The (121) surface plane of Be1 Cd1 Ge2 N4 (space group I4̄, No. 82) was studied in r2SCAN (remark: may be polar), where its surface formation energy equals 1.76 J m⁻².
MAX-phase Zr₂InN was studied in r2SCAN, where its electron-phonon resistivity at 300 K equals 30.9 μΩ cm.
Hf3 In1 N2 (space group P6₃/mmc, No. 194) was studied in r2SCAN, where its root mean square Fermi velocity equals 3.61 10⁵ m/s, its unscreened plasma frequency along a equals 3.05 eV, its ωp (E ∥ b) equals 3.05 eV and its Drude plasma frequency for E ∥ c equals 2.77 eV.
Within r2SCAN+rVV10, from the Fermi surface, Ni2PdS4 (space group Imma) is found to have a mean plasma frequency of 2.52 eV.
Au1 Cr1 Se2 (space group R3m, No. 160) was studied in r2SCAN, where its maximum local magnetic moment equals 2.94 Bohr magnetons, its μ_0M_s equals 0.00 T and its energetic preference for ferromagnetism over the lowest-lying alternative ordering equals -4 meV per magnetic atom.
Within r2SCAN+U, manganese metasilicate (space group C2/c, No. 15) is found to have a calculated band gap of 3.22 eV.
O6 Pb2 Sb1 Y1 (space group C2/c, No. 15) (temperature: 300) was studied in Boltzmann equation in the hybrid HSE06, where its mean phonon thermal conductivity at room temperature from Boltzmann transport with the HSE06 hybrid functional equals 1.41 W/(m·K), its LTC in the most thermally resistive direction at room temperature from the phonon Boltzmann equation at the HSE06 level equals 1.28 W/(m·K), its κph anisotropy ratio (max/min, 300 K, HSE06-BTE) equals 1.23, its average fractional linewidth Γ/ω at room temperature from the HSE06 phonon BTE equals 5.02 % and its off-diagonal fraction κOD/κL at room temperature from phonon Boltzmann transport at the HSE06 level equals 33.78 %.
Au3 Cs1 Te3 (space group Pm3̄n, No. 223) (pH: 7) was studied in a Pourbaix diagram (r2SCAN+rVV10, with tabulated energies of ions and oxides), where its aqueous decomposition free energy ΔG_pbx at 1.23 V and pH 7 equals 1.98 eV/atom, its fraction of atoms, not counting oxygen and hydrogen, that pass into solution or the gas phase at pH 7 and a potential of 1.23 V equals 57 % and its V(O-containing solid products)/V(parent) at pH 7, E = 1.23 V equals 0.0.
B1 P2 Rb3 (space group C2/c, No. 15) was studied in r2SCAN+rVV10, where its average volume per atom equals 31.9 Å³ per atom. When it is measured, the volume is 32.33 Å³/atom (diffraction).
Within r2SCAN+rVV10, I4 O3 W2 (space group C2/m, No. 12) (remark: the magnetic order is undecided) is found to have a total magnetic moment per atom of 0.05 μB/atom.
pyrochlore yttrium dititanate was studied in HSE06, where its ε∞ equals 4.85, its lowest zone-centre optical mode frequency equals 33 1/cm and its highest zone-centre vibrational frequency including the LO shift equals 801 1/cm.
Within r2SCAN, the (11-20) surface of Fe5Co4Ge (space group R-3m) is found to have a work function φ of 4.81 eV.
Within r2SCAN, Cu1 O2 Sr1 (space group Cmcm, No. 63) is found to have a maximum local magnetic moment of 0.50 Bohr magnetons, a μ_0M_s of 0.00 T and an energetic preference for ferromagnetism over the lowest-lying alternative ordering of -87 meV per magnetic atom.
Within r2SCAN+rVV10, Fe1 Nb8 (space group Fmmm, No. 69) is found to have a total magnetic moment per atom of 0.00 μB/atom.
As2 O1 S2 (space group P1̄, No. 2) was studied in r2SCAN+rVV10, where its average volume per atom equals 20.1 Å³ per atom.
Within HSE06, Hg1 K2 Sn1 Te4 (space group I4̄2m, No. 121) is found to have a calculated smallest direct band-gap energy Eg,dir of 1.46 eV.
Within r2SCAN, Cd1 N1 Pr3 (space group Pm3̄m, No. 221) is found to have an incompressibility of 72 GPa.
Gd2OSe2 (space group Pnma) was studied in r2SCAN, where its total magnetic moment per atom equals 0.00 μB/atom.
Within Meep, on r2SCAN+U with the gap of HSE06, Cu1 Fe2 Na3 O6 (space group C2/m, No. 12) is found to have an ER of the wire-grid polarizer (WGP) at 248 nm of 11.4 dB and a TM transmittance of the wire-grid polarizer at 248 nm of 60 %.
Ba2 Br1 Sb1 (space group R3̄m, No. 166) was studied in r2SCAN+rVV10, where its largest eigenvalue of κ_lat (r2SCAN, phonon BTE, T = 300 K) equals 1.79 W/(m·K).
Within r2SCAN, Hf1 P1 V1 (space group P6̄2m, No. 189) is found to have a ΔEf of -1.11 eV/atom.
Cs2CeO3 (space group Cmc21) was studied in HSE06, where its calculated smallest direct band-gap energy Eg,dir equals 4.05 eV.
Within isotropic Eliashberg theory in r2SCAN, P1 S1 Y2 (space group R3̄m, No. 166) (spin-orbit: if heavy) is found to have a superconducting Tc within the isotropic approximation to Eliashberg theory of 0.0 K.
Within r2SCAN, the (312) surface plane of titanium diantimonide (space group I4/mcm, No. 140) is found to have a work function φ of 4.54 eV.
Within HSE06, ordered Sr₀.₅Ca₀.₅O₂ (space group C2, No. 5) is found to have a calculated smallest direct band-gap energy Eg,dir of 5.60 eV.
Within strained cells' levels (r2SCAN, without spin-orbit coupling), Ag2 Cd1 Ge1 Se4 (space group I4̄, No. 82) (temperature: 600, bands: hse06, carriers: electrons, doping: 19) is found to have an electron DP constant of 4.5 eV.
Within r2SCAN, lithium scandium bromide (space group C2, No. 5) is found to have a mean sound velocity (Debye average) of 1.87 km s⁻¹, a maximum speed of sound in any direction of 3.49 km s⁻¹, a slowest speed of sound in any crystal direction of 1.29 km s⁻¹, a polycrystalline acoustic impedance of 10.6 MRayl and a minimum lattice thermal conductivity at room temperature (Cahill model) of 0.40 W/(m·K).
Within Boltzmann equation in r2SCAN, chalcopyrite CuGaTe2 (space group I-42d) is found to have a relative coherence contribution to the lattice thermal conductivity at room temperature (BTE, r2SCAN) of 1.25 %, a max-to-min anisotropy ratio of the phonon thermal conductivity at room temperature from r²SCAN BTE calculations of 1.00, a lattice thermal conductivity along the least conductive direction at room temperature (BTE, r2SCAN) of 11.74 W/(m·K), an average phonon linewidth-to-frequency ratio at room temperature from the Boltzmann transport equation with r2SCAN of 1.01 % and a r²SCAN-calculated mean κph at room temperature of 11.8 W/(m·K). Experimentally, it has a thermal conductivity of 6.7 W/(m K) (300 K, less the electrons' part, lattice part).
Within r2SCAN, intrinsic part, bands filled at 300 K, Ga3 Ta5 (space group I4/mcm, No. 140) is found to have a SHC for spin along the spin-current direction (r2SCAN) of 99 ħ/e S/cm and a spin Hall conductivity σSH from the r2SCAN meta-GGA of -803 ħ/e S/cm.
Within the Boltzmann equation for a metal (r2SCAN, scaled by Ziman's formula, with PBEsol's spin-orbit correction), Sb1 Sc3 Te2 (space group R3̄m, No. 166) (spin-orbit: if heavy) is found to have an electrical resistivity due to phonon scattering at 77 K in the Ziman approximation, using r2SCAN with any correction for spin-orbit interaction of 4.84 μΩ cm.
Within G0W0@r2SCAN, tetraindium triselenide (space group Pnnm, No. 58) is found to have a calculated G0W0 direct quasiparticle gap of 0.78 eV.
As3 Ca2 Pd4 (space group I4̄m2, No. 119) was studied in r2SCAN, where its crystal density equals 6.83 g/cm³, its E_compound − E_competing phases equals 9 meV per atom, its atomization energy per atom equals 4.10 eV/atom and its electronic density of states at the Fermi level N(EF) equals 0.37 per eV per atom.